PBEsol predicts that otavite (cadmium carbonate) (biaxially strained by +4.5% in the (0001) plane) has a static dielectric constant of 11. r2SCAN predicts that Si₂GeN₄ in #1 (+1% strain along [010], no Poisson relaxation) has a static dielectric constant of 8. PBEsol predicts that HfSnO₄ in #65 (2.5 GPa) has a static dielectric constant of 17. PBEsol gives Zn₄Te₃S in #215 (biaxially strained by -2.4% in the (001) plane) (remark: doubtful) a static dielectric constant of 11. LDA gives HfSi5N8 in I-4 a static dielectric constant of 14. PBEsol gives MgZn₂S₃ in #156 a static dielectric constant of 8. PBEsol predicts that MgZnO₂ in #187 (biaxially strained by -1.5% in the (101̄0) plane) has a static dielectric constant of 10. PBEsol gives NaTaN₂ in #166 a static dielectric constant of 392. PBEsol gives rubidium hexafluorophosphate (RbPF₆) in #148 a static dielectric constant of 6. PBE predicts that K₂AlBZrO₆ in #160 has a static dielectric constant of 12. PBEsol predicts that barium fluoride (BaF₂) in #62 (in the PbF₂ lattice) has a static dielectric constant of 9. Measurements on unstrained BaF2 (cubic, Fm-3m) find a static permittivity of 7.33 (at 2 MHz). PBEsol predicts that aluminum nitride (AlN) has a static dielectric constant of 9. In experiments on it, the static permittivity is 9.1 (hexagonal). PBE+D3(BJ) predicts that ZrCl4 in P2/c (+0.75% biaxial strain in the (010) plane) has a static dielectric constant of 6. PBEsol predicts that scandium oxide (Sc₂O₃) in #167 has a static dielectric constant of 20. In experiments on Sc2O3 (Ia-3), the static permittivity is 14. PBE gives anatase titanium dioxide (8 GPa) a static dielectric constant of 47. As measured, TiO2 (anatase, I41/amd) at ambient pressure has a static permittivity of 31 (298 K, at 1 MHz). PBEsol gives Sr2SnTiO6 in Fm-3m a static dielectric constant of 50. PBEsol gives Al₂BN₃ in #156 a static dielectric constant of 11. LDA predicts that cubic SrTiO3 in Pm-3m (-3% uniaxial strain along [111]) has a static dielectric constant of 374. When unstrained SrTiO3 (perovskite, Pm-3m) is measured, the static permittivity is 300 (298 K). PBEsol gives Mg₃SeTe₂ in #44 a static dielectric constant of 8. PBE predicts that Al₂AsP in #115 has a static dielectric constant of 11. PBE predicts that Sc₄InAlN₆ in #12 ([001] axis strained uniaxially by +2%) (remark: doubtful) has a static dielectric constant of 59. PBE+D3(BJ) predicts that WMoS3Se in P3m1 (-1.5% biaxial strain in the (0001) plane) has a static dielectric constant of 13. PBEsol predicts that β-silicon nitride (relaxed from P63/m) has a static dielectric constant of 8. When it is measured, the static permittivity is 7.9 (ceramic, hot-pressed, at 10 GHz). PBE predicts that zirconia (ZrO₂) in #137 has a static dielectric constant of 92. Experimentally, it has a static permittivity of 26 (tetragonal, ceramic, 298 K, at 100 kHz). PBEsol gives Cd₆S₅Se in #156 (remark: doubtful) a static dielectric constant of 10. PBE gives magnesium oxide (MgO) in #186 a static dielectric constant of 6. As measured, MgO (phase not stated) has a static permittivity of 10 (single crystal, 77 K). PBE predicts that CdZnSSe in #156 (biaxially strained by -0.5% in the (0001) plane) (remark: doubtful) has a static dielectric constant of 10. PBE predicts that ScInGaN3 in P3m1 (+2.25% uniaxial strain along [1-100]) (remark: doubtful) has a static dielectric constant of 14. PBEsol gives NaMgAs in #129 (1 GPa) (remark: doubtful) a static dielectric constant of 16. PBE predicts that HfSiC₂ in #156 (biaxially strained by -1% in the (112̄0) plane) (remark: doubtful) has a static dielectric constant of 19. r2SCAN predicts that GeSi₄C₅ in #82 has a static dielectric constant of 10. PBE predicts that sodium aluminum molybdate (NaAlMo₂O₈) in #3 has a static dielectric constant of 28.